compound	symmetry	system	functional	remark	volume [Å³/atom]	measured
PbCdTe2	No. 156	at a pressure of 2 GPa	PET-OMAD-S+D3(BJ) (machine-learned potential)	-	35.9	-
pyrochlore AgTaO3	Fd-3m	-	GGA-PBE	-	14.6	AgTaO3 (R3c): volume = 12.10 Å³/atom (diffraction)
AuIn2	No. 139	-	SevenNet-0 (machine-learned potential)	-	23.4	AuIn2 (Fm-3m): volume = 22.91 Å³/atom (diffraction)
AlBNAs	No. 156	-	LDA	-	13.5	-
silver	No. 225	-	GGA-PBE	-	17.8	volume = 16.87 Å³/atom (diffraction)
δ-dinickel silicide	-	ε_biax = -1.5% in the (001) plane	PET-MAD-S 1.6 (machine-learned potential)	-	10.4	unstrained Ni2Si (Pnma): volume = 10.92 Å³/atom (diffraction)
WMoS4	P-6m2	-	GFN1-xTB (tight binding)	doubtful: it relaxed to a cell whose proportions differ from the given one's by over 8%	17.3	-
Fe3RhCo2	No. 51	uniaxial [001] strain of -0.8%	MACE-MPA-0 (machine-learned potential)	-	12.4	-
In2Al2PAs3	No. 160	ε_biax = -2.4% in the (11-20) plane	GGA-PBEsol	-	19.4	-
Cd2ZnO3	No. 44	-	r2SCAN+rVV10	-	14.5	-
InAlGa2S6	No. 8	-	PET-OMat-S (machine-learned potential)	-	20.8	-
SnPb3	P3m1	at 1.5 GPa	LDA	-	36.3	-
zinc-blende InSb	F-43m	-	GGA-PBEsol	-	34.7	volume = 33.85 Å³/atom (diffraction)
silver lead pyrophosphate	No. 2	uniaxial [100] strain of -3%	GGA-PBEsol	-	13.5	unstrained Ag2PbP2O7 (P-1): volume = 14.17 Å³/atom (diffraction)
iron	No. 139	-	r²SCAN	-	11.4	Fe (Im-3m): volume = 11.77 Å³/atom (300 K, diffraction)
Mg2CdZnO4	No. 12	ε_biax = -2% in the (100) plane	GGA-PBEsol	-	10.2	-
fluorite-type PtAl2	Fm-3m	-	GGA-PBEsol	-	17.1	volume = 17.20 Å³/atom (diffraction)
C15 CaPd2	-	at a pressure of 1.5 GPa	optB88-vdW	-	18.7	-
Sc3InGa2N6	Cm	-	GGA-PBEsol	-	10.8	-
Pd3Nb2Se8	No. 55	at a pressure of 6 GPa	GGA-PBEsol	-	19.5	-
NaBiO2	No. 194	-	GGA-PBE	-	19.5	NaBiO2 (C2/c): volume = 15.60 Å³/atom (diffraction)
ZnCdV2O7	C2	C2 order with 33% unlike pairs	GGA-PBEsol	-	13.1	-
rhombohedral perovskite potassium niobate	-	uniaxial [0001] strain of -2%	GGA-PBE	-	13.2	unstrained KNbO3 (P4mm): volume = 12.98 Å³/atom (diffraction)
Ta3SiGe4	No. 215	-	r2SCAN+SOC	-	24.1	-